First-principles data

Q: What does PBE give for a (101) slab of HgCuZr4 (P4/mmm) (9.3-Å-thick slab)?
A: The D(E) averaged from about 0.2 eV below to about 0.2 eV above EF is 1.041 states/eV per atom.

Task: estimate the PBEsol+D3(BJ) result for AlNaKCsH6 (F-43m).
Answer: heat of formation -0.33 eV per atom

When PbTe (Fm-3m) is measured, the ionisation energy is 4.9 eV (photoemission threshold).
Task: estimate the PBE result for a (001) slab of altaite (lead monotelluride) (16.4-Å-thick slab).
Answer: ionization potential (IP) 4.63 eV

Task: estimate the HSE06 result for a 2D slab of BC8 (closely spaced dopants) (remark: doubtful).
Answer: net spin magnetic moment per cell 0.500 μB and maximum local spin moment 0.026 μB

Q: What does LDA give for a (001) slab of Cu6Ag (C2/m) (17.2-Å-thick slab)?
A: The work function is 4.50 eV.

Task: estimate the GFN1-xTB (tight binding) result for rock salt germanium carbide.
Answer: D(E) averaged from about 0.4 eV below to about 0.4 eV above EF 0.378 states/eV per atom, Voigt–Reuss–Hill shear modulus 112.6 GPa, E_VRH 277.1 GPa, elastic stiffness constant C11 315.2 GPa, elastic stiffness constant C12 98.89 GPa and elastic stiffness constant C44 115.7 GPa

Task: estimate the PBE result for the V(F)^0 defect (site 1 of 2) in trirutile-type lithium hexafluorotitanate (supercell size: 36 atoms, reference: pure elements).
Answer: defect formation energy 4.80 eV

Q: What does r2SCAN give for ZrHfSr2O6 (I4/m)?
A: The me* is 0.67 m_0.

Task: estimate the PBE result for Ga substituting for Si (site 2 of 2) in MgZnSi2O6 (R3) (25% Ga).
Answer: net spin magnetic moment per cell 0.998 μB and maximum local spin moment 0.125 μB

Q: What does HSE06@PBE give for a (010) slab of SnSi2Ge3 (Imm2) (d_slab = 6.1 Å, hydrogen termination)?
A: The theoretical Eg^dir is 1.685 eV.

Q: What does PET-OMat-S+D3(BJ) (machine-learned potential) give for a 2D slab of TiHfS4 (P2/m) (1-layer)?
A: The cleavage energy is 0.44 J/m².

Task: estimate the PBEsol result for the Pt(Pd) defect in face-centered cubic palladium (1 of 27 replaced) (remark: doubtful: it includes the strain energy of another functional's geometry).
Answer: ΔE_sub -0.08 eV

Experimentally, NaNbO3 (orthorhombic perovskite, Pbcm) has a formation enthalpy of -1299 kJ/mol (powder, 298 K, oxide melt solution calorimetry with thermochemical cycle).
Task: estimate the PBEsol result for NaNbO3 (R3c).
Answer: heat of formation -2.61 eV per atom

Task: estimate the PBE result for the (11-20) surface of Si2CGe (R3m) (7.0 Å film).
Answer: work function 4.64 eV

Q: What does LDA give for Fe2SeTe (P4mm)?
A: The magnetic moment is 1.07 μ_B/atom.

Task: estimate the PBE result for the (11-20) surface of AuGaPAs (R3m) (3.9 Å film).
Answer: mean nearest-neighbor separation 2.354 Å, geometric slab thickness excluding atomic radii 2.494 Å and shortest interatomic distance 2.285 Å

Task: estimate the PBEsol result for the Bi(Si) defect (site 2 of 2) in Ge3Si3N8 (C2) (1 of 6 replaced) (remark: doubtful: the moment doesn't fit the electron count, so bands are partly filled on this k-mesh).
Answer: net spin magnetic moment per cell 0.778 μB and maximum local spin moment 0.131 μB

Task: estimate the TPSS result for the Ge(Ga) defect (6-fold site) in AlGa3Mg2O8 (Imm2) (1 of 6 replaced) (remark: doubtful: it includes the strain energy of another functional's geometry).
Answer: ΔE_sub 2.36 eV

Q: What does r2SCAN give for Ti substituting for In in KInTe2 (I4/mcm) (1 in 8) (remark: doubtful: it includes the strain energy of another functional's geometry)?
A: The ΔE_sub is -0.21 eV.

Task: estimate the PBEsol result for a (100) slab of MoSiO4 (Cmmm) (9.5-Å-thick slab).
Answer: work function 5.95 eV

As measured, Bi2Se3 (R-3m) has a band gap of 0.3 eV (rhombohedral, single crystal).
Task: estimate the r2SCAN+rVV10 result for rhombohedral Bi2Se3 (R-3m).
Answer: theoretical band gap 0.38 eV

Task: estimate the HSE06@PBE result for a 2D slab of Sn3GeSe8 (P2/m) (2-layer slab).
Answer: theoretical Eg^dir 1.106 eV

Task: estimate the PBEsol result for a (10-10) slab of chromic fluoride (CrF3) (R-3c) (7.1-Å-thick slab).
Answer: surface energy γ 1.16 J/m²

Task: estimate the PBE result for a neutral Pt vacancy in PtTe (R-3m) (under -1% of biaxial strain in the (0001) plane, 28-atom cell).
Answer: average nearest-neighbor outward relaxation at the defect site -0.442 Å and largest host-atom relaxation distance 0.470 Å